Computed values

Crystal	Symmetry	System	Method	Result	measured
spinel ZnGa2O4	Fd-3m, cubic	-	the Bethe-Salpeter equation (on r²SCAN's bands)	S_1 exciton binding energy (BSE) 0.245 eV; energy of the first bright exciton relative to the lowest singlet exciton 0.000 meV	-
Cs2 Po1 Se2	Immm, orthorhombic	-	r2SCAN meta-GGA	optical dielectric constant 6.29; frequency of the lowest-lying optic mode at the zone centre 31 1/cm; highest Γ-point phonon frequency including LO–TO splitting 167 1/cm; mean polar phonon frequency 57 1/cm	-
Ca1 Fe1 H6 Sc1	F-43m, cubic	-	r2SCAN meta-GGA	highest zone-centre vibrational wavenumber excluding the longitudinal-optical (LO) shift 1597 1/cm; lowest optical phonon frequency 165 1/cm; ν(H) for oscillation in unison with its own images 1122 1/cm	-
LiBe3GaS5	P1	-	HSE06 hybrid DFT	theoretical minimum direct energy gap 4.63 eV	-
Ca2 Cd1 Mg1	Fm-3m, cubic	-	GGA-PBE	formation energy -0.22 eV/atom	-
Ni8 Sc1 Sn4 Tm3	Pm-3m, cubic	-	r²SCAN, quasi-harmonic to first order	mean linear thermal expansion coefficient at room temperature from r2SCAN 17.0 ppm/K; mean α_L (r²SCAN, 300–1000 K) 17.5 ppm/K; Grüneisen γ (300 K, r²SCAN) 2.56; isochoric temperature derivative of pressure at room temperature from r2SCAN 6.55 MPa/K	-
C1 F1 La1 Y1	R-3m, rhombohedral	-	r2SCAN meta-GGA	formation energy -1.74 eV/atom	-
K2Ca(SO4)2·H2O	P21/m	-	the static χ⁽²⁾, static, by perturbation theory	maximum static SHG coefficient for parallel polarizations 0.00 pm/V; powder-averaged static SHG coefficient 0.00 pm/V	-
Ag2 Ge1 Mo1 O6	R3, rhombohedral	-	r2SCAN meta-GGA	net spin moment 0.00 Bohr magnetons per atom	-
LaAu4	I4/mmm	-	r²SCAN+rVV10	density 14.42 g/cc; cohesive energy 4.50 eV/atom; DOS(E_F) 0.304 per eV per atom	-
LiMgN	F-43m	-	HSE06 hybrid DFT	theoretical minimum direct energy gap 3.59 eV	LiMgN (alloy, Fm-3m): band gap 3.3 eV
Cu1 S2 Y1	C2/m, monoclinic	-	r2SCAN meta-GGA	density 3.90 g/cc; cohesive energy 5.00 eV/atom	-
Cu2 Mg3 Sn3	Imm2, orthorhombic	compare: mixture	PBEsol against the same mixture	PBEsol decomposition energy ΔE_decomp (compound minus competing-phase mixture) 58 meV atom⁻¹	-
Sc3Ga5O12	Pc	-	an optimally tuned hybrid with spin-orbit coupling	theoretical bandgap energy 6.06 eV	-
Al1 H4 Li1	I-4, tetragonal	-	r²SCAN+rVV10	formation energy -0.17 eV/atom	Al1 H4 Li1 (P21/c): formation enthalpy -117 kJ/mol (298 K)
Ga1 H5 K1 Li1	R3, rhombohedral	-	GGA-PBE	net spin moment 0.00 Bohr magnetons per atom	-
SrHBr	P4/nmm	-	the Bethe-Salpeter equation (on r²SCAN's bands)	S_1 exciton binding energy (BSE) 0.413 eV; energy of the first bright exciton relative to the lowest singlet exciton 330 meV	-
Ba1 F6 Li1 Rh1	P312, trigonal	-	HSE06 hybrid DFT	theoretical bandgap energy 4.62 eV	-
Ga1 In1 S2	Pmn2_1, orthorhombic	-	r2SCAN meta-GGA	net spin moment 0.00 Bohr magnetons per atom	-
Bi1 Cs2 O6 Re1	R3m, rhombohedral	gap: HSE06, wavelength: 589, thickness: 500	PBE with spin-orbit coupling, by independent particles and with the shift to HSE06's gap, at 589 nm	real part of the refractive index at 589 nm including spin-orbit effects (provided the direct gap exceeds the photon energy) 1.98; birefringence Δn at 589 nm for a photon energy below the direct gap with spin-orbit coupling included 0.028	-
K2 O3 Zr1	C2/m, monoclinic	-	HSE06 hybrid DFT	theoretical bandgap energy 5.68 eV	-
NaCaCu2As2	P-3m1	-	r2SCAN meta-GGA	density 4.66 g/cc; energy above the lowest-energy combination of other phases 8 meV atom⁻¹; cohesive energy 3.43 eV/atom; DOS(E_F) 0.20 per eV per atom	-
N1 Ni3 Pd1	Pm-3m, cubic	-	r²SCAN, from the Fermi surface	direction-averaged plasma frequency 4.44 eV	-
Cl6 Cs2 Hf1	Fm-3m, cubic	temperature: 300	Boltzmann equation in r²SCAN	average frequency-normalised phonon linewidth at room temperature (Boltzmann transport, r2SCAN) 9.8 %	-
Al4 Ga1	R-3m, rhombohedral	-	r2SCAN meta-GGA	formation energy 0.04 eV/atom	-
As1 S1 Zr1	Immm, orthorhombic	-	r2SCAN meta-GGA	net spin moment 0.00 Bohr magnetons per atom	-
As1 K1 P2 S6	P2_1, monoclinic	-	r²SCAN+rVV10	net spin moment 0.00 Bohr magnetons per atom	-
In1 S4 Sn5 Ta2	P-6m2, hexagonal	-	r²SCAN+rVV10, from the optical spectrum	intraband plasma energy ħω_p 5.90 eV	-
Ga3 Mg5	P6_3/mcm, hexagonal	-	r2SCAN meta-GGA	solar absorption efficiency of a flat surface 20 %; localized surface plasmon resonance quality factor −ε_1/ε_2 at 633 nm 0.97; reflectivity R(λ = 633 nm) 77 %; daylight transmittance at a film thickness of 10 nm 15 %; reflectance difference between polarizations at 633 nm 2 points; second-highest principal plasma energy divided by the highest 0.76	-
Ga1 P1 S3 Se1	P1, triclinic	-	r²SCAN+rVV10	density 3.32 g/cc; energy above the lowest-energy combination of other phases 3 meV atom⁻¹; cohesive energy 3.56 eV/atom	-
Ag4 Mo1 Zn5	P4/mmm, tetragonal	-	r2SCAN meta-GGA	net spin moment 0.00 Bohr magnetons per atom	-
As1 Na2 Sb1 Se4	C2, monoclinic	-	r²SCAN+rVV10	formation energy -0.69 eV/atom	-